Calculated properties

WIr7 (Fm-3m, #225), neutral vacancy on the iridium sublattice (next to 10 Ir and 2 W), 32-atom cell, Ir-rich growth conditions / r2SCAN meta-GGA (remark: doubtful) / E_form 2.44 eV
Sc2FeCo3 (R-3m), Au substituting for Fe, 1 in 4 / HSE06 hybrid DFT / mean density of states in a window of roughly ±0.4 eV centred on EF 0.409 states/eV per atom / electron spin polarization in an energy window around EF -24.21 % / net μ_spin per cell 19.36 μB / max. atomic spin moment ms 2.954 μB
Nb5WMn4 (P4/mmm, #123), (110) surface, slab thickness = 8.7 Å / HSE06 hybrid DFT / mean density of states in a window of roughly ±0.2 eV centred on EF 0.550 states/eV per atom / electron spin polarization in an energy window around EF -17.84 % / max. atomic spin moment ms 3.452 μB
lanthanum aluminum oxide (Imma, #74) / HSE06 hybrid DFT / unit cell dimension a 5.345 Å / b 7.551 Å / unit-cell parameter c 5.365 Å
Bi2Sb4Se3Te6 (P3m1, #156), titanium replacing bismuth (next to 6 Te), sublattice concentration 1/6 / PET-OMat-S+D3(BJ) (machine-learned potential) / energy of substitution -0.91 eV
CuCd2GaTe4 (I-42m, #121), aluminum replacing cadmium, sublattice concentration 1/8 / DFT (PBEsol) / calculated largest energy gap near the Fermi level 0.293 eV / calculated electronic gap between occupied and empty levels 0.000 eV
wolframite-type scandium niobate, bismuth replacing niobium, sublattice concentration 1/4 / LC-ωPBE / calculated largest energy gap near the Fermi level 9.479 eV / calculated electronic gap between occupied and empty levels 9.479 eV; vs expt.: undoped ScNbO4 (monoclinic wolframite-type, P2/c): band gap = 4.8 eV (powder, UV-vis diffuse reflectance)
Ru2CoPtAl4 (Cmmm), neutral Ru-on-Pt antisite, 32-atom cell, from the pure elements / DFT-LDA (remark: doubtful: it includes the strain energy of another functional's geometry) / E_form 1.09 eV
Fe5B2Si (Fmmm, #69), germanium replacing silicon, sublattice concentration 1/4 / HSE06 hybrid DFT / mean density of states in a window of roughly ±0.4 eV centred on EF 0.279 states/eV per atom / electron spin polarization in an energy window around EF -35.28 % / net μ_spin per cell 48.31 μB / max. atomic spin moment ms 2.808 μB
cabriite (Pd2CuSn), neutral hydrogen interstitial defect, supercell of 32 atoms / DFT (PBEsol) / mean density of states in a window of roughly ±0.4 eV centred on EF 0.445 states/eV per atom
Sc8Hf2Zr (P-1), Nb substituting for Sc (next to 2 Hf, 9 Sc and 1 Zr), 1 in 24 / HSE06 hybrid DFT / energy of substitution 0.28 eV
InBiS2 (Cm, #8) / r²SCAN+rVV10 / unit cell dimension a 6.937 Å / b 4.005 Å / unit-cell parameter c 8.048 Å / density 6.016 g cm⁻³ / mean nearest-neighbour distance 2.839 Å / mean Bi–neighbor distance (6 nearest neighbors) 2.841 Å
Ba2GeNAs (P2_1/m, #11), (010) surface, slab thickness = 6.3 Å / GW (G0W0 from r²SCAN) / calculated smallest direct gap 1.538 eV
LiPdH (P4/mmm, #123), neutral vacancy on the hydrogen sublattice, 48-site supercell, all Δμ = 0 relative to the elemental phases / HSE06 hybrid DFT (remark: doubtful: it includes the strain energy of another functional's geometry) / E_form 0.12 eV
zirconium trisulfide (P2_1/m, #11) / DFT-LDA / CBM effective mass 0.76 m_0
Hf3TiS2Se6 (P3m1, #156), arsenic replacing selenium (site 4 of 6), sublattice concentration 1/18 / DFT-LDA (remark: doubtful: it includes the strain energy of another functional's geometry) / energy of substitution 1.83 eV